{"formula": "Zn7Al", "sg": "Fm-3m", "xc": "PET-OMAD-S (machine-learned potential)", "remark": "without LO-TO splitting", "highest-frequency Γ mode without LO–TO splitting [cm^-1]": 272}
{"formula": "Ni4PdPtMn2", "sg": "Pmm2", "xc": "WC", "magnetic moment [Bohr magnetons per atom]": 1.21}
{"formula": "Sm2O2Se", "sg": "P-3m1", "xc": "HSEsol", "average volume per atom [Å³/atom]": 18.0, "experimental value": "volume 18.36 Å³/atom (diffraction)"}
{"formula": "NpOSe", "sg": "P4/nmm", "case": "uniaxial [100] strain of +0.8%", "xc": "PBEsol", "largest single-site spin moment (m_max) [μB]": 3.186, "energy relative to the unstrained structure [meV per atom]": 0.444, "applied uniaxial stress (σ > 0 for tension) [GPa]": 1.267}
{"formula": "AlNaSe2", "sg": "I-42d", "xc": "MACE-MPA-0 (machine-learned potential)", "C44 [GPa]": 17.78, "Voigt-Reuss-Hill Poisson ratio ν_VRH": 0.384, "polycrystalline P-wave velocity [km s⁻¹]": 3.583, "shear sound speed (polycrystalline) [km s⁻¹]": 1.556, "θ_D^el [K]": 175.3}
{"formula": "NiPtCoFe", "sg": "Pmmm", "case": "biaxially strained by +0.5% in the (001) plane", "xc": "EAM (force field)", "energy relative to the unstrained structure [meV per atom]": 0.215, "avg. in-plane stress (+ = tension) [GPa]": 0.573}
{"formula": "Cu2Al3", "sg": "P-3m1", "case": "-0.8% biaxial strain in the (10-10) plane", "xc": "r2SCAN", "average volume per atom [Å³/atom]": 14.4}
{"formula": "Na6Si2O7", "sg": "C2/m", "xc": "sX-LDA", "calculated minimum direct energy gap [eV]": 3.771}
{"formula": "Y2AlInN4", "sg": "Cmmm", "xc": "r2SCAN", "average volume per atom [Å³/atom]": 13.0}
{"formula": "delta-SnAu", "sg": "P63/mmc", "case": "biaxially strained by +2% in the (0001) plane", "xc": "r2SCAN", "average volume per atom [Å³/atom]": 23.7, "experimental value": "unstrained SnAu (P63/mmc): volume 22.35 Å³/atom (diffraction)"}
{"formula": "Bi2Sn3Sb6", "sg": "R3m", "case": "at 2 GPa", "xc": "LDA", "DOS within ~0.4 eV of E_F [states/eV per atom]": 0.390}
{"formula": "ordered SnS0.5Se1.5", "sg": "C2/m", "case": "C2/m atomic arrangement with 39% mixed pairs", "xc": "r²SCAN+D3(BJ)-ATM", "calculated band-gap energy [eV]": 1.83}
{"formula": "C4H12Ge", "sg": "Pnma", "xc": "HSE06+D3(BJ)", "calculated band-gap energy [eV]": 6.88}
{"formula": "InCuBr4", "sg": "C2/m", "case": "biaxially strained by -2.4% in the (100) plane", "xc": "PET-MAD-S 1.6+D3(BJ) (machine-learned potential)", "average volume per atom [Å³/atom]": 25.5}
{"formula": "PbSi5Ge6", "sg": "C222", "xc": "HSE06", "calculated band-gap energy [eV]": 0.76}
{"formula": "6H-ZnS", "sg": "P63mc", "case": "-3% uniaxial strain along [11-20]", "xc": "PBEsol", "hole conductivity effective mass (directional harmonic mean) [m_0]": 0.417, "energy relative to the unstrained structure [meV per atom]": 5.462, "applied uniaxial stress (σ > 0 for tension) [GPa]": -2.978, "experimental value": "unstrained ZnS (phase not stated): hole mass 0.58 m_e"}
{"formula": "Al3In4Sb7", "sg": "R3m", "case": "R3m atomic arrangement with 29% mixed pairs", "xc": "LDA", "remark": "doubtful: it includes the strain energy of another functional's geometry", "ΔH_f [eV atom⁻¹]": -0.11}
{"formula": "PbSn2ZnTe4", "sg": "P4mm", "case": "at 4 GPa", "xc": "PET-OMAD-S (machine-learned potential)", "average volume per atom [Å³/atom]": 27.5}
{"formula": "Al3Zr5", "sg": "I4/mcm", "case": "uniaxial [001] strain of -1.5%", "xc": "PBEsol", "energy relative to the unstrained structure [meV per atom]": 2.354, "applied uniaxial stress (σ > 0 for tension) [GPa]": -2.386}
{"formula": "ordered Mg0.5Cd0.5Te", "sg": "Pmc21", "xc": "mBJ", "calculated band-gap energy [eV]": 2.49}
{"formula": "NbAlPb2O6", "sg": "Fm-3m", "xc": "r2SCAN", "hole conductivity effective mass (directional harmonic mean) [m_0]": 0.454}
{"formula": "FeTi2Ga2", "sg": "P4/mbm", "xc": "PBEsol+DMFT", "highest long-lived on-site d-electron moment in the paramagnetic (PM) phase [μB]": 0.899, "largest instantaneous d-shell magnetic moment [μB]": 2.003, "quasiparticle mass enhancement": 1.953}
{"formula": "rhombohedral LaAlO3", "sg": "R-3c", "case": "+1.2% shear strain between [1-100] and [11-20]", "xc": "HSE06", "mean nearest-neighbour (NN) spacing [Å]": 2.013, "shortest bond length from La to its first coordination sphere [Å]": 2.464, "maximum distance from La to its first-shell neighbors [Å]": 2.921}
{"formula": "Mn3P", "sg": "I-4", "case": "uniaxial [001] strain of -0.8%", "xc": "PBEsol", "lattice parameter along the a axis [Å]": 8.800, "lattice constant c [Å]": 4.331, "mass density [g/cc]": 7.753, "mean nearest-neighbour (NN) spacing [Å]": 2.228, "shortest bond length from Mn to its first coordination sphere [Å]": 2.211, "maximum distance from Mn to its first-shell neighbors [Å]": 2.785, "experimental value": "unstrained Mn3P (I-4): density 6.7 g/cm³; unstrained Mn3P (tetragonal Ni3P-type, I-4): a = 9.179, c = 4.568 Å (powder, 300 K, X-ray diffraction)"}